First-principles data

| Compound | Space group | System | Method | Remark | Result | expt. |
|---|---|---|---|---|---|---|
| SiO2 | P1 | Nb substituting for Si (site 2 of 4), 12.5% Nb | GW (G0W0@r²SCAN) | doubtful | theoretical max. energy gap near EF 4.333 eV | undoped SiO2 (phase not stated): band gap 9.1 eV (298 K) |
| orthorhombic GdAlO3 | - | substitutional Ni on the Al site, 1/8 substitution | GGA-PBEsol | - | theoretical max. energy gap near EF 0.912 eV; theoretical energy gap between occupied and unoccupied states 0.364 eV | undoped GdAlO3 (Pnma): optical gap 7.08 eV (host exciton energy) |
| Cl5 Co1 La4 | C2/m, monoclinic | neutral Cl vacancy (site 1 of 3), simulation box of 30 atoms | r²SCAN | - | theoretical max. energy gap near EF 0.257 eV; theoretical energy gap between occupied and unoccupied states 0.000 eV | - |
| Zr3GeO8 | I-42m | C substituting for O (4-fold site), 1 in 16 | HSE | - | theoretical max. energy gap near EF 2.632 eV; theoretical energy gap between occupied and unoccupied states 2.632 eV; cell spin magnetic moment 2 μ_B | - |
| Pb4 S1 Sn2 Te5 | P3m1, trigonal | - | GGA-PBEsol | - | theoretical max. energy gap near EF 0.260 eV; theoretical energy gap between occupied and unoccupied states 0.260 eV | - |
| Ag1 Al1 S2 | P3m1, trigonal | substitutional Ge on the Al site, Ge doping level: 5.56% | HSE | - | theoretical max. energy gap near EF 1.345 eV; theoretical energy gap between occupied and unoccupied states 0.000 eV | undoped Ag1 Al1 S2 (chalcopyrite, I-42d): band gap 3.13 eV |
| ordered CsBr0.6I0.4 | C2/m, monoclinic | neutral native I interstitial, simulation box of 30 atoms | HSE | - | theoretical max. energy gap near EF 2.763 eV; theoretical energy gap between occupied and unoccupied states 1.581 eV; cell spin magnetic moment 1 μ_B; largest single-site spin moment (m_max) 0.451 μ_B | - |
| Ba6 Hf1 O8 | Fm-3m, cubic | neutral native O interstitial, simulation box of 30 atoms | DD-r²SCANH | - | theoretical max. energy gap near EF 4.924 eV; theoretical energy gap between occupied and unoccupied states 4.924 eV | - |
| chalcopyrite CdSiAs2 | I-42d, tetragonal | substitutional Mo on the Cd site, 1/8 substitution | GGA-PBEsol | - | theoretical max. energy gap near EF 0.353 eV; theoretical energy gap between occupied and unoccupied states 0.137 eV | undoped CdSiAs2 (I-42d): band gap 1.6 eV |
| Gd2 O7 Si2 | C2/m, monoclinic | - | PBE0 | - | theoretical max. energy gap near EF 7.098 eV; theoretical energy gap between occupied and unoccupied states 7.098 eV; largest single-site spin moment (m_max) 6.928 μ_B | - |
| InAl3Sb4 | I-42m | As substituting for Sb, 12.5% As | DD-RSH-CAM+SOC | - | theoretical max. energy gap near EF 1.110 eV; theoretical energy gap between occupied and unoccupied states 1.110 eV | - |
| MgCd7Se4Te4 | P3m1 | neutral Se vacancy (site 1 of 4), 48-atom cell | GGA-PBEsol | - | theoretical max. energy gap near EF 0.329 eV; theoretical energy gap between occupied and unoccupied states 0.329 eV | - |